Calculated properties

cubic double perovskite strontium aluminum niobate, Mo-on-Al substitution (Mo_Al), 1/4 substitution
functional: HSE06
theoretical largest spacing between adjacent energy levels near the Fermi level: 2.121 eV
theoretical energy separation between the highest filled and lowest empty states: 1.382 eV
net magnetic moment of the simulation cell (spin only): 3 μB
largest on-site spin moment: 1.632 μB

CaV2O6 (C2/m), Cr substituting for V, 8.33% Cr
functional: HISS
remark: doubtful
theoretical largest spacing between adjacent energy levels near the Fermi level: 4.211 eV

Dion–Jacobson layered perovskite CsBiNb2O7, S-on-O substitution (S_O) (site 4 of 4), 7.14% S doping
functional: HSE06
theoretical largest spacing between adjacent energy levels near the Fermi level: 2.462 eV
theoretical energy separation between the highest filled and lowest empty states: 2.462 eV

YAuO2 (#166)
functional: r2SCAN
theoretical largest spacing between adjacent energy levels near the Fermi level: 3.016 eV
theoretical energy separation between the highest filled and lowest empty states: 3.016 eV

Cd7ZnS5Se3 (#156), neutral Cd self-interstitial (Cd_i), supercell size: 48 atoms
functional: HSE06
theoretical largest spacing between adjacent energy levels near the Fermi level: 0.990 eV
theoretical energy separation between the highest filled and lowest empty states: 0.562 eV

MgHg6Te7 (Cm), Se substituting for Te (site 7 of 7), 1 in 21
functional: CAM-B3LYP
theoretical largest spacing between adjacent energy levels near the Fermi level: 2.264 eV
theoretical energy separation between the highest filled and lowest empty states: 2.264 eV

AgIn5Te8 (#111)
functional: r2SCAN
theoretical largest spacing between adjacent energy levels near the Fermi level: 0.706 eV
theoretical energy separation between the highest filled and lowest empty states: 0.706 eV
lab value: band gap = 1.11 eV (optical)

GaSH (#1), P-on-S substitution (P_S) (site 1 of 2), 1/8 substitution
functional: DD-RSH-CAM
theoretical largest spacing between adjacent energy levels near the Fermi level: 1.579 eV
theoretical energy separation between the highest filled and lowest empty states: 1.438 eV
net magnetic moment of the simulation cell (spin only): 1 μB
largest on-site spin moment: 0.279 μB

MgP2H10O10 (#2), Sb-on-P substitution (Sb_P), 1/4 substitution
functional: r²SCAN+rVV10
theoretical largest spacing between adjacent energy levels near the Fermi level: 4.456 eV
theoretical energy separation between the highest filled and lowest empty states: 4.456 eV

CsK3Au2Sb2 (#6), neutral Au-on-K antisite (Au_K) (site 3 of 3), supercell size: 32 atoms
functional: r²SCAN+D3(BJ)
theoretical largest spacing between adjacent energy levels near the Fermi level: 1.145 eV
theoretical energy separation between the highest filled and lowest empty states: 1.145 eV

Pb2Cd2S3Te (P1)
functional: vdW-DF-cx
theoretical largest spacing between adjacent energy levels near the Fermi level: 0.578 eV
theoretical energy separation between the highest filled and lowest empty states: 0.578 eV

LaTaN2O (#57), neutral vacant Ta site (Va_Ta), supercell size: 40 atoms
functional: PBE0
theoretical largest spacing between adjacent energy levels near the Fermi level: 0.727 eV
theoretical energy separation between the highest filled and lowest empty states: 0.000 eV
net magnetic moment of the simulation cell (spin only): 5 μB
largest on-site spin moment: 0.847 μB
lab value: undoped LaTaN2O (phase not stated): optical gap = 2.0 eV (powder, diffuse reflectance onset)

Hf3ZrS5Te3 (#6), neutral vacant Hf site (Va_Hf) (4-fold site), supercell size: 24 atoms
functional: HSE06+D3(BJ)
theoretical largest spacing between adjacent energy levels near the Fermi level: 0.410 eV
theoretical energy separation between the highest filled and lowest empty states: 0.410 eV
net magnetic moment of the simulation cell (spin only): 0.000 μB
largest on-site spin moment: 0.000 μB

cadmium(II) selenide (#225), Au-on-Cd substitution (Au_Cd), 1/16 substitution
functional: HSE06
theoretical largest spacing between adjacent energy levels near the Fermi level: 0.217 eV
theoretical energy separation between the highest filled and lowest empty states: 0.000 eV
lab value: undoped CdSe (phase not stated): band gap = 1.74 eV (direct, approximate)

germanium(IV) selenide (#122), Te-on-Se substitution (Te_Se), 1/32 substitution
functional: LDA
theoretical largest spacing between adjacent energy levels near the Fermi level: 1.594 eV
theoretical energy separation between the highest filled and lowest empty states: 1.594 eV
lab value: undoped GeSe2 (amorphous, glass): optical gap = 2.24 eV (approximate)

K2BaSnI6 (R3), Ca substituting for K (site 1 of 2), 1 in 6
functional: HSE06
remark: doubtful
theoretical largest spacing between adjacent energy levels near the Fermi level: 1.793 eV

sodium manganese orthosilicate (#7), Li-on-Na substitution (Li_Na) (site 1 of 2), 1/8 substitution
functional: HISS
theoretical largest spacing between adjacent energy levels near the Fermi level: 4.597 eV
theoretical energy separation between the highest filled and lowest empty states: 4.597 eV
net magnetic moment of the simulation cell (spin only): 20 μB
largest on-site spin moment: 4.289 μB

MgV2O5 (#63), Cd-on-vanadium substitution (Cd_V), 8.33% Cd doping
functional: mBEEF
remark: doubtful
theoretical largest spacing between adjacent energy levels near the Fermi level: 0.434 eV

M'-type gadolinium orthotantalate, Lu-on-Gd substitution (Lu_Gd), 1/4 substitution
functional: HSE06
theoretical largest spacing between adjacent energy levels near the Fermi level: 5.857 eV
theoretical energy separation between the highest filled and lowest empty states: 5.857 eV
net magnetic moment of the simulation cell (spin only): 21 μB
largest on-site spin moment: 6.937 μB

In5Ga3P6Sb2 (#42), Mg-on-In substitution (Mg_In) (next to 4 P), 1/10 substitution
functional: SCAN+rVV10
theoretical largest spacing between adjacent energy levels near the Fermi level: 0.669 eV
theoretical energy separation between the highest filled and lowest empty states: 0.000 eV

Rb2PtTe2 (#12), Bi-on-Pt substitution (Bi_Pt), 1/7 substitution
functional: MS0
theoretical largest spacing between adjacent energy levels near the Fermi level: 0.781 eV
theoretical energy separation between the highest filled and lowest empty states: 0.274 eV

Sn2GeSiO8 (Imm2)
functional: HSE06
theoretical largest spacing between adjacent energy levels near the Fermi level: 3.792 eV
theoretical energy separation between the highest filled and lowest empty states: 3.792 eV

CdZn3STe3 (#25)
functional: HSE06
theoretical largest spacing between adjacent energy levels near the Fermi level: 1.471 eV
theoretical energy separation between the highest filled and lowest empty states: 1.471 eV

In2MnZr2S6 (C2/m)
functional: HISS
remark: not the ground state
theoretical largest spacing between adjacent energy levels near the Fermi level: 1.452 eV
theoretical energy separation between the highest filled and lowest empty states: 1.452 eV
largest on-site spin moment: 4.604 μB